{"compound": "La1 Na1 Pd10", "space_group": "P6/mmm", "method": "SCAN", "remark": "doubtful: it includes the strain energy of another functional's geometry", "formation energy [eV/atom]": -0.31}
{"compound": "zinc-blende silicon carbide", "system": "at 4 GPa", "method": "GFN1-xTB (tight binding)", "volume [Å³/atom]": 11.1, "measured": "SiC (F-43m) at ambient pressure: volume 10.35 Å³/atom (diffraction)"}
{"compound": "Ag1 Si2 Zr1", "space_group": "P4/nmm", "method": "PBEsol", "lattice constant a [Å]": 3.773, "lattice constant c [Å]": 9.298, "density [g/cm³]": 6.406, "mean distance to the nearest neighbour [Å]": 2.688, "shortest distance from Zr to its first shell of neighbours [Å]": 2.754, "longest distance from Zr to its first shell of neighbours [Å]": 2.809}
{"compound": "Cd1 Mn5 Te6", "space_group": "C2/m", "method": "LAK", "computed band gap [eV]": 0.00}
{"compound": "Fe3Co3Pt2", "space_group": "Pmmm", "system": "+0.75% uniaxial strain along [100]", "method": "PBEsol", "remark": "doubtful", "uniaxial stress, positive in tension [GPa]": 1.197}
{"compound": "face-centered cubic titanium", "method": "AM05", "bulk modulus [GPa]": 118, "measured": "Ti (hcp, P63/mmc): bulk modulus 107 GPa (polycrystal)"}
{"compound": "C3 Si2 Ta1", "space_group": "P3m1", "method": "PET-OMat-S (machine-learned potential)", "lowest optical phonon at the zone centre (negative if imaginary) [cm⁻¹]": 38.55}
{"compound": "Na2 Nb1 O6 Ta1", "space_group": "P4/mmm", "method": "PBE", "remark": "doubtful", "mean electron effective mass [m_e]": 0.41}
{"compound": "Zn6SSe2Te3", "space_group": "P3m1", "method": "B3LYP", "computed smallest direct gap [eV]": 1.655}
{"compound": "κ-Co3AlC", "space_group": "Pm-3m", "system": "on the lattice of Co3ZnC", "method": "PBE", "remark": "doubtful", "density of states within about 0.2 eV of the Fermi level [states/eV per atom]": 0.547}
{"compound": "cubic perovskite lanthanum aluminate", "system": "at 12 GPa", "method": "HSE06", "computed smallest direct gap [eV]": 5.120, "measured": "LaAlO3 (R-3c) at ambient pressure: band gap 5.6 eV (single crystal, optical measurement)"}
{"compound": "Al2 Ga2 In1 P5", "space_group": "Imm2", "system": "-1.2% biaxial strain in the (010) plane", "method": "LDA", "lattice constant a [Å]": 3.840, "lattice constant b [Å]": 3.923, "lattice constant c [Å]": 27.20, "density [g/cm³]": 3.754, "mean distance to the nearest neighbour [Å]": 2.352, "shortest distance from Al to its first shell of neighbours [Å]": 2.342}
{"compound": "As2 Ga5 P3", "space_group": "R3m", "method": "GFN1-xTB (tight binding)", "volume [Å³/atom]": 23.1}
{"compound": "lead nickel tungstate", "space_group": "Fm-3m", "system": "+1% uniaxial strain along [001]", "method": "PBEsol", "volume [Å³/atom]": 12.3}
{"compound": "Ga1 In1 O3", "space_group": "R3c", "system": "on the lattice of InAlO3", "method": "PBE", "mean distance to the nearest neighbour [Å]": 1.951, "mean distance from the Ga site to its 6 nearest neighbours [Å]": 1.982}
{"compound": "Ag1 Cs1 O1", "space_group": "I4/mmm", "method": "PBE", "remark": "without LO-TO splitting", "highest zone-center phonon frequency [cm-1]": 464}
{"compound": "Hf1 N3 Nb1 Zr1", "space_group": "P3m1", "method": "r2SCAN", "volume [Å³/atom]": 11.5}
{"compound": "S1 Se1 Zn2", "space_group": "P3m1", "system": "+1.5% biaxial strain in the (0001) plane", "method": "LDA", "lowest optical phonon at the zone centre (negative if imaginary) [cm⁻¹]": 63.16, "mean electronic relative permittivity": 6.675, "long-wavelength refractive index (mean over directions)": 2.584}
{"compound": "β-tungsten disilicide", "system": "-3.6% biaxial strain in the (0001) plane", "method": "PBE", "lattice constant a [Å]": 4.446, "lattice constant c [Å]": 6.826, "density [g/cm³]": 10.23, "mean distance to the nearest neighbour [Å]": 2.537, "shortest distance from W to its first shell of neighbours [Å]": 2.557, "longest distance from W to its first shell of neighbours [Å]": 2.617, "measured": "unstrained WSi2 (CrSi2 type (C40), P6222): density 10.12 g/cm³ (X-ray density); unstrained WSi2 (CrSi2 type, hexagonal, P6222): a = 4.614, c = 6.414 Å (300 K)"}
{"compound": "Mg1 S2 Sn1", "space_group": "P4mm", "method": "PW91", "hole mass (harmonic mean over directions) [m_e]": 0.738}
{"compound": "C2 Cr3 Fe3 Ni2", "space_group": "P-4m2", "system": "+1.6% uniaxial strain along [110]", "method": "PBEsol", "remark": "doubtful", "mean transverse strain [%]": -0.442}
{"compound": "Ge2 Ni1 Si2 V1", "space_group": "F222", "method": "PBEsol", "remark": "doubtful: it includes the strain energy of another functional's geometry", "formation energy [eV/atom]": -0.07}
{"compound": "Li1 Na5 S6", "space_group": "Amm2", "system": "-1.5% biaxial strain in the (001) plane", "method": "LDA", "mean electron effective mass [m_e]": 0.34}
{"compound": "As1 Ga1 In4 Sb4", "space_group": "R-3m", "system": "at 2 GPa", "method": "PBEsol", "volume [Å³/atom]": 24.8}